1. orthorhombic As₃Co₂Mn₃Ni [Amm2]: DFT-r2SCAN largest atomic moment 3.71 μB, magnetisation 0.95 T, size of the spin polarisation at Fermi level 48 %, lead of parallel spins over the best other order 14.2 meV per magnetic atom
2. cubic F₆FeTl [Fm3̄m]: DFT-r2SCAN largest atomic moment 3.99 μB, magnetisation 0.00 T, lead of parallel spins over the best other order -41 meV per magnetic atom
3. TaCoNi2 [Amm2]: DFT-r2SCAN largest atomic moment 0.67 μB, magnetisation 0.00 T, size of the spin polarisation at Fermi level 0.0 %, lead of parallel spins over the best other order -7 meV per magnetic atom
4. orthorhombic Mn₂NiO₆Tl [Immm]: DFT-r2SCAN largest atomic moment 2.98 μB, magnetisation 0.68 T, size of the spin polarisation at Fermi level 85 %, lead of parallel spins over the best other order -19 meV per magnetic atom
5. rhombohedral CrInS₂ [R3m]: r2SCAN+rVV10 (remark: the magnetic order is undecided) largest atomic moment 2.79 μB, magnetisation 0.45 T, size of the spin polarisation at Fermi level 75 %, lead of parallel spins over the best other order 2.6 meV per magnetic atom
6. orthorhombic perovskite CaCoO₃ [Pnma]: DFT-r2SCAN largest atomic moment 2.03 μB, magnetisation 0.00 T, size of the spin polarisation at Fermi level 0.0 %, lead of parallel spins over the best other order -26 meV per magnetic atom
7. hexagonal AsFe₃Ge₂ [P6/mmm]: DFT-r2SCAN largest atomic moment 2.49 μB, magnetisation 0.00 T, size of the spin polarisation at Fermi level 0.0 %, lead of parallel spins over the best other order -31 meV per magnetic atom
8. PbOsCl6 [R-3]: r2SCAN+rVV10 largest atomic moment 1.13 μB, magnetisation 0.00 T
9. orthorhombic Ca₃CrN₃ [Cmcm]: DFT-PBE largest atomic moment 0.56 μB, magnetisation 0.00 T, size of the spin polarisation at Fermi level 0.0 %, lead of parallel spins over the best other order -19 meV per magnetic atom
10. Sr3Mn2O7 [I4/mmm]: DFT-PBE largest atomic moment 2.28 μB, magnetisation 0.00 T, lead of parallel spins over the best other order -116 meV per magnetic atom
11. Co2NbSn [I4/mmm]: DFT-r2SCAN largest atomic moment 1.13 μB, magnetisation 0.40 T; vs experimental value: Co2NbSn (L2_1, Fm-3m): saturation moment per atom = 0.13 μB
12. KEuCl3 [Cmcm]: r2SCAN+rVV10 (remark: the magnetic order is undecided) largest atomic moment 6.87 μB, magnetisation 0.58 T, lead of parallel spins over the best other order 0.0 meV per magnetic atom
13. La4Fe2As3O4 [I4/mmm]: DFT-r2SCAN largest atomic moment 2.90 μB, magnetisation 0.00 T, size of the spin polarisation at Fermi level 0.0 %, lead of parallel spins over the best other order -327 meV per magnetic atom
14. tetragonal BrCa₂FeO₃ [P4/nmm]: r2SCAN+rVV10 largest atomic moment 3.60 μB, magnetisation 0.00 T, lead of parallel spins over the best other order -279 meV per magnetic atom
15. rhombohedral EuS₃Te [R3c]: r2SCAN+rVV10 (remark: the magnetic order is undecided) largest atomic moment 6.77 μB, magnetisation 0.59 T, lead of parallel spins over the best other order 1 meV per magnetic atom
16. orthorhombic BrEu₃O₄ [Cmcm]: r2SCAN+rVV10 largest atomic moment 5.94 μB, magnetisation 1.45 T, lead of parallel spins over the best other order 4 meV per magnetic atom
17. Tl3PdBr5 [Immm]: r2SCAN+rVV10 largest atomic moment 0.86 μB, magnetisation 0.00 T, lead of parallel spins over the best other order -60.4 meV per magnetic atom
18. CrMoO4 [I41md]: r2SCAN+U largest atomic moment 2.41 μB, magnetisation 0.73 T
19. tetragonal Fe₂O₉Sr₅ [I4/mmm]: DFT-r2SCAN (remark: the magnetic order is undecided) largest atomic moment 3.14 μB, magnetisation 0.42 T, size of the spin polarisation at Fermi level 42 %, lead of parallel spins over the best other order 0.0 meV per magnetic atom
20. UAuSi [P-6m2]: DFT-PBE largest atomic moment 2.22 μB, magnetisation 0.00 T, size of the spin polarisation at Fermi level 0.0 %, lead of parallel spins over the best other order -44 meV per magnetic atom
21. triclinic Ge₃Mn₅N₈ [P1]: DFT-r2SCAN largest atomic moment 3.71 μB, magnetisation 0.00 T, lead of parallel spins over the best other order -182 meV per magnetic atom
22. AgRuF8 [P-1]: DFT-PBE largest atomic moment 1.40 μB, magnetisation 0.00 T, lead of parallel spins over the best other order -15 meV per magnetic atom
23. Fe3F8 [Cmmm]: r2SCAN+U (remark: the magnetic order is undecided) largest atomic moment 4.02 μB, magnetisation 0.00 T, lead of parallel spins over the best other order -36 meV per magnetic atom
24. triclinic potassium tetrafluoromanganate(III) [P1̄]: DFT-PBEsol largest atomic moment 3.06 μB, magnetisation 0.00 T, lead of parallel spins over the best other order -5 meV per magnetic atom; vs experimental value: KMnF4 (P21/c): ordered moment = 2.83 μB (for Mn, 1.5 K, neutron powder diffraction)
25. orthorhombic AlCoTm [Cmcm]: DFT-r2SCAN (remark: 4f moments left out) largest atomic moment 1.53 μB, magnetisation 0.00 T, size of the spin polarisation at Fermi level 0.0 %
26. monoclinic Ba₂CeO₆Ta [C2/m]: DFT-r2SCAN largest atomic moment 0.93 μB, magnetisation 0.07 T, lead of parallel spins over the best other order 0.0 meV per magnetic atom
27. monoclinic Gd₂OS₂ [P2₁/c]: DFT-PBE largest atomic moment 6.78 μB, magnetisation 0.00 T, lead of parallel spins over the best other order -6 meV per magnetic atom
28. Mg2ScOsO6 [R3]: DFT-r2SCAN largest atomic moment 1.37 μB, magnetisation 0.00 T, lead of parallel spins over the best other order -14 meV per magnetic atom
29. monoclinic Li₄O₄Ru [C2/m]: DFT-r2SCAN largest atomic moment 1.15 μB, magnetisation 0.00 T, lead of parallel spins over the best other order -25 meV per magnetic atom
30. monoclinic CrO₆Pt₂ [P2₁/c]: r2SCAN+U largest atomic moment 2.08 μB, magnetisation 0.25 T, size of the spin polarisation at Fermi level 99 %, lead of parallel spins over the best other order 10 meV per magnetic atom
31. orthorhombic CoK₂O₃ [Cmme]: r2SCAN+U largest atomic moment 2.85 μB, magnetisation 0.00 T, lead of parallel spins over the best other order -333 meV per magnetic atom
32. Rb4Mn3Cl12 [Cmmm]: DFT-PBE largest atomic moment 4.09 μB, magnetisation 0.00 T, lead of parallel spins over the best other order -30 meV per magnetic atom